First-principles data

Calculations on NaNO2 (sodium nitrite) [Imm2, orthorhombic] (uniaxially strained by +0.8% along [001]) with BLYP+D3(BJ) (remark: without LO-TO splitting) yield a top optical phonon of 1262 cm-1. In experiments on unstrained NaNO2 (ferroelectric, Imm2), the highest zone-centre phonon is 1320 cm⁻¹ (298 K, nu1 internal mode, A1; only TO frequencies listed).
Calculations on ZrCl4 (zirconium tetrachloride) [P2/c, monoclinic] (biaxially strained by +0.75% in the (010) plane) with PBE+D3(BJ) (remark: without LO-TO splitting) yield a top optical phonon of 395 cm-1.
Calculations on the ruthenium cobalt silicide RuCo2Si6 [P-3m1, trigonal] with MACE-MPA-0 (machine-learned potential) (remark: without LO-TO splitting) yield a top optical phonon of 355 cm-1.
With PET-OMat-S (machine-learned potential), we obtain for Zn8SnSiGe2 [I4/mmm] (remark: without LO-TO splitting) a top optical phonon of 276 cm-1.
Calculations on the barium zirconium titanium oxide Ba2ZrTiO6 [P4mm, tetragonal] with DFT-LDA (remark: without LO-TO splitting) yield a top optical phonon of 777 cm-1.
Calculations on SnSSe [P-3m1, trigonal] with rev-vdW-DF2 (remark: without LO-TO splitting) yield a top optical phonon of 314 cm-1.
Calculations on CdHgSSe [P3m1, trigonal] with PET-MAD-S 1.6+D3(BJ) (machine-learned potential) (remark: without LO-TO splitting) yield a top optical phonon of 256 cm-1.
With DFT (PBE), we obtain for Y2O3 (yttria) [R-3c, rhombohedral] (remark: without LO-TO splitting) a top optical phonon of 565 cm-1. When Y2O3 (Ia-3) is measured, the highest zone-centre phonon is 592 cm⁻¹ (powder, Raman).
Calculations on the copper bismuth bromide CuBiBr4 [Cmmm, orthorhombic] with DFT (PBE) (remark: without LO-TO splitting) yield a top optical phonon of 170 cm-1.
Calculations on Ca2ZrPbO6 [P4/mmm] with MACE-MPA-0 (machine-learned potential) (remark: without LO-TO splitting) yield a top optical phonon of 748 cm-1.
Calculations on the lanthanum chromium vanadium oxide La2CrVO6 [P4/mmm, tetragonal] with MACE-MPA-0 (machine-learned potential) (remark: without LO-TO splitting) yield a top optical phonon of 614 cm-1.
With MACE-MPA-0 (machine-learned potential), we obtain for Hf3WC4 [Pm-3m] (remark: without LO-TO splitting) a top optical phonon of 612 cm-1.
With SevenNet-l3i5 (machine-learned potential), we obtain for Mo3RuCN3 [P3m1] (remark: without LO-TO splitting) a top optical phonon of 700 cm-1.
Calculations on Ge3N4 [I-43d] with DFT (PBE) (remark: without LO-TO splitting) yield a top optical phonon of 808 cm-1. When Ge3N4 (Fd-3m) is measured, the highest zone-centre phonon is 854 cm⁻¹ (polycrystal, Raman).
Calculations on Hf3Zr2N5 [I4/mmm] with MACE-MPA-0 (machine-learned potential) (remark: without LO-TO splitting) yield a top optical phonon of 453 cm-1.
With DFT (PBE), we obtain for AlBNAs [R3m, rhombohedral] (remark: without LO-TO splitting) a top optical phonon of 839 cm-1.